Simulation summary

crystal  space group  system  theory  remark  result  experiment
RuRh  Pmma  -  r2SCAN  -  EPC constant λ 0.551; conduction-electron mean free path at room temperature 5.408 nm  -
Sr2ZnGe3  Cm  -  PBEsol  doubtful  EPC constant λ 0.291; conduction-electron mean free path at room temperature 7.268 nm  -
ScAlGe  Cmcm  -  PBEsol  -  EPC constant λ 0.321; conduction-electron mean free path at room temperature 10.47 nm  -
HfTiSi2  Amm2  -  r2SCAN  -  EPC constant λ 0.161; conduction-electron mean free path at room temperature 16.24 nm  -
La4N3  Pm-3m  -  r2SCAN  -  EPC constant λ 0.555; conduction-electron mean free path at room temperature 4.312 nm  -
full-Heusler LiRhGa2  -  -  r2SCAN  doubtful: two programs disagree under PBEsol  EPC constant λ 0.783  electron–phonon coupling constant = 0.52 (polycrystal, by McMillan's formula, inverted McMillan formula from Tc and the Debye temperature)
half-Heusler CdCuSb  -  -  PBEsol  -  EPC constant λ 0.325; conduction-electron mean free path at room temperature 12.28 nm  -
Cu  Fm-3m  +1.5% biaxial strain in the (110) plane, other dimensions held  PBEsol  -  EPC constant λ 0.128; conduction-electron mean free path at room temperature 38.26 nm  unstrained Cu (Fm-3m): electron–phonon coupling constant = 0.13 (tunnelling)
Ta3VC2Si2  Pm  -  r2SCAN  -  EPC constant λ 0.653; conduction-electron mean free path at room temperature 4.077 nm  -
Co2HfSi2  I4/mmm  -1.5% biaxial strain in the (100) plane  r2SCAN  -  EPC constant λ 0.219; conduction-electron mean free path at room temperature 11.57 nm  -
Sc2Ru3Ga  Cmmm  on the lattice of Sc2Ru3Sn  r2SCAN  -  EPC constant λ 0.496; conduction-electron mean free path at room temperature 4.845 nm  -
copper dialuminide  Cmmm  -  r2SCAN  -  EPC constant λ 0.431; conduction-electron mean free path at room temperature 12.53 nm  -
NiSnGe  F-43m  -  r2SCAN  -  EPC constant λ 0.351; conduction-electron mean free path at room temperature 10.37 nm  -
white tin (tin)  -  +3% uniaxial strain along [110], other dimensions held  r2SCAN  -  EPC constant λ 0.892; conduction-electron mean free path at room temperature 7.337 nm  unstrained Sn (I41/amd): electron–phonon coupling constant = 0.7
Ag2Cu3  C2/m  on the lattice of Pd2Cu3  r2SCAN  -  EPC constant λ 0.133; conduction-electron mean free path at room temperature 42.34 nm  -
Ti3InC  Cmmm  on the lattice of Ti3InN  r2SCAN  -  EPC constant λ 0.298; conduction-electron mean free path at room temperature 4.726 nm  -
TaSi2  Cmcm  -  r2SCAN  -  EPC constant λ 0.597; conduction-electron mean free path at room temperature 4.533 nm  -
ZrAgInAl  Pmmm  on the lattice of ZrZnInAl  r2SCAN  -  EPC constant λ 0.218; conduction-electron mean free path at room temperature 14.62 nm  -
Ca2Li3Ga  Cm  on the lattice of Ca2Au3Ga  PBEsol  -  EPC constant λ 0.775; conduction-electron mean free path at room temperature 2.369 nm  -
Ca2PdRh  Fm-3m  on the lattice of Ca2PdAu  PBEsol  -  EPC constant λ 0.127; conduction-electron mean free path at room temperature 23.40 nm  -
nickel digermanide  Pnnm  on the lattice of PtGe2  PBEsol  -  EPC constant λ 0.747; conduction-electron mean free path at room temperature 3.918 nm  -
TiTaMo4  Cmmm  -  r2SCAN  -  EPC constant λ 0.241; conduction-electron mean free path at room temperature 14.86 nm  -
VW2N3  Cm  -  r2SCAN  -  EPC constant λ 0.755; conduction-electron mean free path at room temperature 3.865 nm  -
TiW  Pmm2  -  r2SCAN  -  EPC constant λ 0.532; conduction-electron mean free path at room temperature 2.495 nm  -